{"compound": "orthorhombic tridymite (SiO2)", "space_group": "C2221, orthorhombic", "system": "+1% biaxial strain in the (001) plane", "method": "PBEsol", "remark": "without LO-TO splitting", "highest-frequency Γ mode without LO–TO splitting [cm-1]": 1233, "experimental value": "unstrained SiO2 (rutile (stishovite), P42/mnm): highest zone-centre phonon 967 cm⁻¹ (Raman scattering)"}
{"compound": "TiTaGaC", "space_group": "P-3m1, trigonal", "system": "+3% biaxial strain in the (0001) plane", "method": "r2SCAN", "remark": "without LO-TO splitting", "highest-frequency Γ mode without LO–TO splitting [cm-1]": 644}